First-principles data

SevenNet-l3i5 (machine-learned potential) gives MgLa$_{2}$ in Cmcm (ε$_{biax}$ = +0.5% in the (001) plane) a minimum optical phonon frequency ω$_{min}$ at the Γ point (imaginary modes negative) of 24.24 cm⁻¹.
DFT (r2SCAN) predicts that Mg$_{2}$CdHg$_{4}$Te$_{7}$ in R3m has a minimum optical phonon frequency ω$_{min}$ at the Γ point (imaginary modes negative) of 13.51 cm⁻¹.
DFT (LDA) predicts that WAlO$_{4}$ in C2/m (ε$_{biax}$ = -2% in the (001) plane) has a theoretical E$_{g}$ (direct) of 1.024 eV.
DFT (PBEsol) predicts that RhIn$_{2}$ in P4/mmm has an average volume per atom of 20.8 Å³ per atom.
r2SCAN+rVV10 predicts that ReFeB2 in Amm2 has an E$_{f}$ of -0.22 eV atom⁻¹.
DFT (r2SCAN) gives NiAuSn$_{2}$ in P$\bar{3}$m1 an average volume per atom of 19.5 Å³ per atom.
TASK predicts that CaBiAsO6 in P312 has an electron band mass of 0.64 mₑ.
TASK predicts that GaScGe$_{2}$O$_{7}$ in C2 has an electron band mass of 0.44 mₑ.
DFT (r2SCAN) gives low cristobalite (silica) (ε_[001] = +3%, uniaxial) (remark: without LO-TO splitting) a highest Γ-point phonon frequency of 1213 cm⁻¹. As measured, unstrained SiO2 (P41212) has a highest zone-centre phonon of 1196 cm⁻¹ (powder, infrared spectroscopy).
DFT (PBEsol) predicts that barium aluminum niobate (Ba$_{2}$AlNbO$_{6}$) in P4/mmm (remark: doubtful) has a relative permittivity ε$_{r}$ (electronic contribution, averaged over directions) of 5.322 and a long-wavelength index of refraction (isotropic average) of 2.307.
DFT (r2SCAN) gives Li$_{2}$InAlSeS$_{3}$ in P1 (ε$_{biax}$ = +1.6% in the (001) plane) an average volume per atom of 22.3 Å³ per atom.
DFT (r2SCAN) gives Ru$_{2}$Cu in R32 (constrained to the Ru$_{2}$Pt lattice) a ρ$_{0λ}$ along c of 10.19 10⁻¹⁶ Ω m².